DFT-LDA run on BN (space group P6̄m2, hexagonal), 2D form, 1 monolayer finished: cleavage energy = 0.16 J/m²
HSE run on copper silver indium sulfide (CuAg₃In₄S₈) (space group Pm, monoclinic) (remark: doubtful: the step to a band edge, which was taken from another method's bands, may not hold here) finished: calculated band gap = 0.00 eV
HSE06@PBE run on ordered In₀.₅Ga₀.₅P₀.₅As₀.₅ (space group Pmm2, orthorhombic), point defect Al(Ga), -1% (100) epitaxial strain ({100} in tetragonal indexing), dopant fraction 1/8 finished: calculated width of the largest electronic gap close to EF = 0.978 eV, calculated occupied-unoccupied gap = 0.978 eV
PBE+D3(BJ) run on TaSe2 (space group P63/mmc), sheet, 2 layers finished: mean NN distance = 2.598 Å, out-of-plane distance between the outermost atoms = 9.730 Å, mean interlayer distance = 6.360 Å
PBE+D3(BJ) run on terbium lanthanum telluride (TbLaTe₆) (space group Amm2, orthorhombic), 2D form, layer count 2 (remark: not the ground state) finished: largest single-site spin moment (m_max) = 5.852 μB
GGA-PBEsol run on Ta3Nb2 (space group C2/m), (001) surface, 15.4 Å film (remark: doubtful: it includes the strain energy of another functional's geometry) finished: E_surf = 2.74 J/m²
r²SCAN run on (001)-oriented rock-salt NbC surface (space group Fm3̄m, cubic), 8.9 Å thick layer finished: mean NN distance = 2.139 Å, z_max − z_min of the slab's atomic positions = 6.783 Å, shortest interatomic contact = 2.038 Å
MACE-MPA-0 (machine-learned potential) run on (100)-oriented ordered Ge₀.₇₅Si₀.₂₅ surface (space group C2/m, monoclinic), H-capped slab of thickness 13.0 Å finished: γ (relative to bulk and molecular H₂) = 0.251 J/m²
MACE-MPA-0 (machine-learned potential) run on cesium strontium chloride (CsSrCl₃) (space group Cmcm, orthorhombic), (110) facet, 16.5 Å thick layer finished: E_surf = 0.26 J/m²
GGA-PBE run on CoCuAl (space group F-43m), (110) surface, 7.9 Å film (remark: doubtful: the cells may differ in a second way, such as a distortion that only some of them made, so their differences needn't come from the stated change) finished: work function φ = 4.08 eV
PBE+D4 run on alpha′-Ga₂S₃ (space group Cc, monoclinic) (remark: doubtful: it includes the strain energy of another functional's geometry) finished: enthalpy of formation = -0.82 eV per atom [experiment: formation enthalpy = -122.8 kcal/mol (298 K)]
r²SCAN run on aluminum vanadium carbide (AlVC₂) (space group R3m, rhombohedral) finished: me* = 0.64 m_e
BLYP run on HfSiS (space group P4/nmm, tetragonal) finished: volume = 17.7 Å³ per atom [experiment: volume = 16.52 Å³/atom (diffraction)]
HSE06@PBE run on chalcopyrite MgSiAs2 (space group I-42d), (110) surface, 8.4 Å film finished: calculated smallest valence-to-conduction band gap at the same k-point = 1.552 eV [experiment: bulk MgSiAs2 (I-42d): optical gap = 1.83 eV (at an unstated temperature)]
RPBE run on L12 Pt3Mn (space group Pm-3m), (111) surface, 11.3 Å film (remark: doubtful: it includes the strain energy of another functional's geometry) finished: E_surf = 1.38 J/m²
PET-OMAD-S (machine-learned potential) run on ordered Sn₀.₅Si₁.₅Ge₃Pb (space group Cm, monoclinic) finished: volume = 25.5 Å³ per atom
rVV10 run on titanium platinum selenide (TiPtSe₄) (space group P3̄m1, trigonal), neutral point defect V(Se) (next to 3 Ti), 24 atoms per supercell, pure elements as reference (remark: doubtful: it includes the strain energy of another functional's geometry) finished: formation energy = 2.66 eV
PET-OMat-S (machine-learned potential) run on Ti₂HfCN₂ (space group Imm2, orthorhombic) (remark: without LO-TO splitting) finished: maximum zone-center phonon frequency (no LO-TO splitting) = 656 cm-1
GGA-PBEsol run on (101̄0)-oriented alpha-GaN surface, 11.0 Å thick layer finished: E_surf = 1.77 J/m²
vdW-DF2 run on (101̄0)-oriented Mg₃SeTe₂ surface (space group P6₃mc, hexagonal), 7.8 Å thick layer finished: ionisation energy = 5.75 eV
r²SCAN run on SnGeTe2 (space group Cm), (010) surface, 12.9 Å film finished: CBM depth below vacuum = 4.03 eV
r²SCAN run on Cu (space group Fm-3m), Ag substituting for Cu, 1 in 27 finished: ΔE_sub = 0.54 eV
GGA-PBEsol run on zirconium tantalum molybdenum silicide (ZrTaMo₂Si₈) (space group C222, orthorhombic) finished: electronic DOS in a window of about ±0.4 eV centered on the Fermi energy = 0.361 states/eV per atom
rSCAN run on ordered W₀.₂₅Mo₀.₇₅ (space group R3̄m, rhombohedral) finished: calculated band gap = 0.00 eV